When the (010) facet of Pb<sub>5</sub>S<sub>2</sub>SeTe<sub>2</sub> in Imm2, no. 44 (6.2 Å film) is calculated with DFT-HSE06, the calculated direct gap E<sub>g</sub>,dir is 1.823 eV. Experimentally, Ag2HgI4 (I-4) has a band gap of 2.45 eV (nanostructure, diffuse reflectance). We ran HSE12s on the (101) surface of Ag2HgI4 in I-42m (17.0 Å film) and found that its calculated direct gap E<sub>g</sub>,dir is 2.636 eV. We ran DFT-HSE06 on In3AlSb4 in P3m1 and found that its calculated direct gap E<sub>g</sub>,dir is 0.670 eV. We ran DFT-HSE06 on the (11-20) facet of YInSnBr<sub>6</sub> in P312, no. 149 (7.4 Å film) and found that its calculated direct gap E<sub>g</sub>,dir is 3.778 eV. When SbSeCl in R-3m, no. 166 is calculated with HSE06+D3, the calculated direct gap E<sub>g</sub>,dir is 1.401 eV and the harmonic average of the effective mass of holes over crystal directions is 1.333 m_0. We ran DFT-PBEsol on the (100) facet of CsLiCdTe<sub>2</sub> in I-4m2, no. 119 (11.5 Å film) and found that its calculated direct gap E<sub>g</sub>,dir is 1.406 eV. We ran HSE03+SOC on the (100) facet of Ca<sub>2</sub>CdBi<sub>2</sub> in Cmc2<sub>1</sub>, no. 36 (7.1 Å film) and found that its calculated direct gap E<sub>g</sub>,dir is 0.294 eV. We ran HSE06@PBE on W<sub>3</sub>MoS<sub>7</sub>Se in Pm, no. 6 and found that its calculated direct gap E<sub>g</sub>,dir is 2.082 eV. We ran DFT-r2SCAN on Sr<sub>2</sub>BiI in R-3m, no. 166 and found that its calculated direct gap E<sub>g</sub>,dir is 1.473 eV. We ran DFT-HSE06 on the (110) facet of BaMgH<sub>4</sub> in Cmcm, no. 63 (11.8 Å film) and found that its calculated direct gap E<sub>g</sub>,dir is 3.046 eV. When the (100) surface of InGa2Al3P6 in C2 (11.7 Å film) is calculated with DFT-HSE06, the calculated direct gap E<sub>g</sub>,dir is 1.940 eV. When HgGeS in P3m1, no. 156 is calculated with r2SCAN+SOC, the calculated direct gap E<sub>g</sub>,dir is 1.632 eV. When the (010) facet of Cs<sub>2</sub>PbSn<sub>2</sub>Te<sub>4</sub> in C2/m, no. 12 (8.8 Å film) is calculated with HSE03, the calculated direct gap E<sub>g</sub>,dir is 1.324 eV. When the (001) surface of BiBO3 in P21/c (7.9 Å film) is calculated with r2SCAN+D3(BJ), the calculated direct gap E<sub>g</sub>,dir is 3.893 eV. When the (11-20) facet of MgCd<sub>2</sub>ZnSe<sub>4</sub> in P3m1, no. 156 (4.2 Å film) is calculated with HISS, the calculated direct gap E<sub>g</sub>,dir is 3.709 eV. When Cs<sub>3</sub>H<sub>2</sub>F in Immm, no. 71 is calculated with DFT-PBEsol, the calculated direct gap E<sub>g</sub>,dir is 2.661 eV. We ran HSE03 on Zr2N2S in P-3m1 and found that its calculated direct gap E<sub>g</sub>,dir is 2.387 eV. When the (110) surface of LiScPdSn in F-43m (9.1 Å film) is calculated with HISS+SOC (remark: doubtful: the gap is so narrow that the bands may be crossed or inverted), the calculated direct gap E<sub>g</sub>,dir is 0.130 eV. When a sheet of HfSn2PtSe8 in Cm (2 layers) is calculated with HSE06+D3, the calculated direct gap E<sub>g</sub>,dir is 1.777 eV. We ran DFT-HSE06 on the (11-20) facet of KScO<sub>2</sub> in P6<sub>3</sub>/mmc, no. 194 (4.8 Å film) and found that its calculated direct gap E<sub>g</sub>,dir is 3.207 eV. We ran DFT-HSE06 on the (010) facet of NaSnF<sub>2</sub>Br in P2<sub>1</sub>/m, no. 11 (6.1 Å film) and found that its calculated direct gap E<sub>g</sub>,dir is 4.584 eV. When ScAgP<sub>2</sub>Se<sub>6</sub> in P-31c, no. 163 is calculated with HISS, the calculated direct gap E<sub>g</sub>,dir is 3.001 eV. We ran DFT-PBEsol on the (100) facet of CdGeO<sub>3</sub> perovskite in Pnma, no. 62 (10.6 Å film) and found that its calculated direct gap E<sub>g</sub>,dir is 1.124 eV. When RuSbAs in P2<sub>1</sub>/c, no. 14 is calculated with DFT-r2SCAN, the calculated direct gap E<sub>g</sub>,dir is 0.696 eV. When the (001) facet of Rb<sub>2</sub>SrSnTe<sub>4</sub> in I-42m, no. 121 (19.9 Å film) is calculated with BLYP, the calculated direct gap E<sub>g</sub>,dir is 1.033 eV. When the (100) surface of ScAsS in P4/nmm (10.9 Å film) is calculated with r2SCAN+D3(BJ)-ATM, the calculated direct gap E<sub>g</sub>,dir is 0.830 eV. We ran DFT-PBEsol on the (11-20) facet of MgPb<sub>2</sub>SSe<sub>2</sub> in P3m1, no. 156 (8.2 Å film) and found that its calculated direct gap E<sub>g</sub>,dir is 1.632 eV. When the (110) facet of Al<sub>2</sub>SiS in I-42d, no. 122 (15.7 Å film) is calculated with DFT-HSE06, the calculated direct gap E<sub>g</sub>,dir is 1.252 eV. We ran rVV10 on the (10-10) surface of Pb4Cd2Se5Te in P-3m1 (11.0 Å film) and found that its calculated direct gap E<sub>g</sub>,dir is 0.804 eV. When the (100) surface of NaCd2InS4 in I-42m (12.1 Å film) is calculated with DFT-r2SCAN, the calculated direct gap E<sub>g</sub>,dir is 1.784 eV. When the (100) facet of CsCNSe in Pnma, no. 62 (12.1 Å film) is calculated with HSEsol, the calculated direct gap E<sub>g</sub>,dir is 4.712 eV. When Ag<sub>2</sub>SeO<sub>4</sub> in Fddd, no. 70 is calculated with DFT-PBEsol (remark: doubtful: it relaxed to a cell whose proportions differ from the given one's by over 8%), the calculated direct gap E<sub>g</sub>,dir is 0.540 eV.